Compound, Space group, System, Functional, Remark, Result, expt.
orthorhombic LaAuAl, Pnma, -, r2SCAN, -, bulk modulus K 67 GPa, -
trigonal Zr3Tc2Tl, P-3m1, -, r2SCAN, -, cell volume per atom 19.2 Å3/atom, -
orthorhombic Ca3Co2O7, Cmc21, -, r2SCAN, -, volumetric mass density 4.49 g/cm³; signed distance to the hull of all other phases (positive above) 45 meV/atom; cohesive energy 5.15 eV per atom, -
KIn(CN)4, I41/a, -, r2SCAN, -, STH binding energy 2.12 eV; position of the hole polaron level relative to the valence band edge 5.98 eV, -
monoclinic FeCo6(3 1 1) slab, C2/m, -, r2SCAN, -, surface formation energy 2.50 J/m2, -
orthorhombic TiSnO4, Cmmm, -, r2SCAN, -, elongation of the equilibrium crystal habit 1.16; flatness of the Wulff construction 1.21; area fraction of the dominant facet family in the Wulff shape 37 %; weighted surface energy γ̄ (Wulff shape) 1.29 J/m2; E_form (5 nm NP) -2.455 eV per atom; ECS sphericity 0.925, -
trigonal V6CN2(11-21) slab, P-31m, -, r2SCAN, -, E_vac − EF 4.39 eV, -
cubic CaB12, Fm-3m, -, r2SCAN, -, magnetic moment per atom 0.00 μ_B/atom, -
hexagonal ErPdIn, P-62m, -, r²SCAN+rVV10, -, formation energy -0.92 eV per atom, -
monoclinic K2Cd2O3, P21/c, -, r2SCAN, -, bulk modulus K 54 GPa, -
cubic SbTe, Fm-3m, -, r²SCAN+rVV10, with most of the surface rearranged, elongation of the equilibrium crystal habit 1; flatness of the Wulff construction 1; weighted surface energy γ̄ (Wulff shape) 0.197 J/m2; E_form (5 nm NP) 0.078 eV per atom; ECS sphericity 0.96, -
olivine-type NaGdGeO4, -, -, "an estimate of Ce³⁺'s light (PBEsol ΔSCF and a learned potential's force constants, scaled to measurement)", -, est. Ce(III) 5d-to-4f transition energy in emission 2.90 eV, -
rhombohedral In3CrO6(21-34) slab, R-3, -, "HSE06, as a correction to r²SCAN+U+rVV10", -, HSE06 ionization potential 6.48 eV; hybrid-functional (HSE06) electron affinity at the most stable facet 3.46 eV, -
trigonal IrTe2, P-3m1, -, r²SCAN+rVV10, -, volumetric mass density 10.15 g/cm³; signed distance to the hull of all other phases (positive above) 36 meV/atom; cohesive energy 4.46 eV per atom; Fermi-level density of states 0.57 per eV per atom, density = 10.3 g/cm³ (X-ray density)
orthorhombic HfMoSi(2 1 0) slab, Pnma, -, r2SCAN, -, E_vac − EF 4.42 eV, -
monoclinic Ga3AlN4, Cm, Ag_Ga defect, "the study of a defect (r²SCAN, against HSE06's band edges, with one trapped carrier's self-interaction removed)", -, "E_form (mid-gap Fermi level, growth conditions favoring the defect) 5.36 eV", -
CaReB4, Pbam, -, r2SCAN, -, bulk modulus K 210 GPa, -
monoclinic KAgTeS3, P21/c, -, r²SCAN+rVV10, -, shear modulus 11 GPa; elastic modulus (E) 29 GPa, -
tetragonal Sr15ZnGe16O48, I4mm, spin-restricted, r²SCANh, -, volumetric mass density 6.32 g/cm³, -
cubic Ca6HfO8, Fm-3m, -, r2SCAN, -, magnetic moment per atom 0.00 μ_B/atom, -
orthorhombic Pt3SnBi2(1 0 0) slab, Cmcm, -, "RPA, on RPBE's structures", -, OH adsorption energy (RPA) 0.87 eV; ΔE_O* (RPA) 2.02 eV; RPA adsorption energy of O relative to that of OH 1.15 eV, -
tetragonal Ba8Sr23ZrO32, P4/mmm, -, PBE0, -, cell volume per atom 18.0 Å3/atom, -
CuAu-ordered InGaSb2, P-4m2, Ge_Sb defect, a hydrogen-like model (on r²SCAN+rVV10's band mass), a hydrogen-like estimate, acceptor ionization energy 0.02 eV; ionisation energy of the defect's deepest level with respect to the closer band edge 0.02 eV, -
cubic Pa15GeN16, Im-3m, -, PBEsol, -, shear modulus 84 GPa; elastic modulus (E) 225 GPa, -